Calculated properties

MACE-MPA-0 (machine-learned potential) predicts that trigonal Pb3GeSn2 in P3m1, no. 156 has an enthalpy of formation of 0.20 eV atom⁻¹. DFT (LDA) gives trigonal NbTi2SSe5 in P3m1, no. 156 (remark: doubtful: it includes the strain energy of another functional's geometry) an enthalpy of formation of -1.16 eV atom⁻¹. DFT (PBEsol) gives trigonal Pb2Mg3SnS6 in P3m1, no. 156 an enthalpy of formation of -0.94 eV atom⁻¹. DFT (LDA) predicts that Ti5MoRh4 in P4/mmm (remark: doubtful: it includes the strain energy of another functional's geometry) has an enthalpy of formation of -0.66 eV atom⁻¹. WC gives tetragonal Pb3Zn3S2Te4 in P4mm, no. 99 (remark: doubtful: it includes the strain energy of another functional's geometry) an enthalpy of formation of -0.19 eV atom⁻¹. hybrid DFT (HSE06) predicts that cubic RhFe7 in Fm-3m, no. 225 has an enthalpy of formation of -0.05 eV atom⁻¹. SevenNet-l3i5 (machine-learned potential) predicts that rhombohedral IrRu6 in R-3m, no. 166 has an enthalpy of formation of 0.07 eV atom⁻¹. hybrid DFT (HSE06) gives hexagonal SrCl2 in P63/mmc, no. 194 an enthalpy of formation of -2.46 eV atom⁻¹. In the lab, SrCl2 (cubic, Fm-3m) shows a formation enthalpy of -828.9 kJ/mol (298 K). PET-OMAD-S+D3(BJ) (machine-learned potential) gives InAl4N4As in I-4 an enthalpy of formation of -0.87 eV atom⁻¹. PET-MAD-S 1.6+D3(BJ) (machine-learned potential) gives Cs2Na3Br5 in C2/m an enthalpy of formation of -2.04 eV atom⁻¹. rev-vdW-DF2 gives AuAlOSe in P4/nmm an enthalpy of formation of -0.98 eV atom⁻¹. hybrid DFT (HSE06) gives orthorhombic LaFeIrAsP in C222, no. 21 an enthalpy of formation of -0.72 eV atom⁻¹. MACE-MPA-0 (machine-learned potential) gives trigonal Cd6Rh2Pt in P-3m1, no. 164 an enthalpy of formation of -0.11 eV atom⁻¹. BEEF-vdW predicts that monoclinic Ti2NbSnS8 in P2/m, no. 10 has an enthalpy of formation of -1.01 eV atom⁻¹. SCAN+rVV10 gives monoclinic SnPb5SeTe5 in Pm, no. 6 (remark: doubtful: it includes the strain energy of another functional's geometry) an enthalpy of formation of -0.37 eV atom⁻¹. DFT (r2SCAN) predicts that tetragonal MnFe2Al in P4/mmm, no. 123 (remark: doubtful) has an enthalpy of formation of -0.16 eV atom⁻¹. PET-OMAD-S (machine-learned potential) gives BaCaGeS4 in P21/m an enthalpy of formation of -1.46 eV atom⁻¹. DFT (PBEsol) gives hexagonal RbCuSe in P63/mmc, no. 194 an enthalpy of formation of -0.64 eV atom⁻¹. RPA@PBEsol gives cubic Co3Si in Pm-3m, no. 221 (ferromagnetically ordered) (remark: doubtful: it includes the strain energy of another functional's geometry) an enthalpy of formation of -0.14 eV atom⁻¹. PET-MAD-S 1.6 (machine-learned potential) gives K2PdF6 in Fm-3m an enthalpy of formation of -2.35 eV atom⁻¹. Experimentally, K2PdF6 (P-3m1) has a formation enthalpy of -2040 kJ/mol, or -2.349 eV per atom (at 298 K, by solution calorimetry). PET-MAD-S 1.6 (machine-learned potential) predicts that Ba3Mg3CdAu4 in Cm has an enthalpy of formation of -0.64 eV atom⁻¹. MS-PBEl gives orthorhombic Lu3HfN4 in Cmmm, no. 65 an enthalpy of formation of -1.75 eV atom⁻¹. RPA@r2SCAN predicts that CsYS2 in R-3m has an enthalpy of formation of -2.25 eV atom⁻¹. OFR2 predicts that rhombohedral Sc3VRu4 in R-3m, no. 166 (remark: doubtful: it includes the strain energy of another functional's geometry) has an enthalpy of formation of -0.50 eV atom⁻¹. DFT (PBEsol) predicts that rhombohedral LaAlGa2O6 in R-3, no. 148 has an enthalpy of formation of -2.63 eV atom⁻¹. r2SCAN+rVV10 predicts that rhombohedral Sb4Se3Te3 in R-3m, no. 166 (remark: doubtful: it includes the strain energy of another functional's geometry) has an enthalpy of formation of -0.20 eV atom⁻¹. DFT (PBEsol) predicts that monoclinic Ni5CoCu4Bi2 in Cm, no. 8 has an enthalpy of formation of 0.17 eV atom⁻¹. DFT (r2SCAN) predicts that rhombohedral Pb4CdSe3Te2 in R-3m, no. 166 has an enthalpy of formation of -0.58 eV atom⁻¹. DFT (PBEsol) predicts that cubic LiScRhPt in F-43m, no. 216 has an enthalpy of formation of -0.77 eV atom⁻¹. r2SCAN+rVV10 gives rhombohedral LiLaTi2O6 in R3, no. 146 (remark: doubtful: it includes the strain energy of another functional's geometry) an enthalpy of formation of -3.39 eV atom⁻¹. rev-vdW-DF2 predicts that Sn4SiC3 in P-6m2 has an enthalpy of formation of 1.39 eV atom⁻¹. DFT (r2SCAN) predicts that ThRhAs in F-43m has an enthalpy of formation of -1.20 eV atom⁻¹.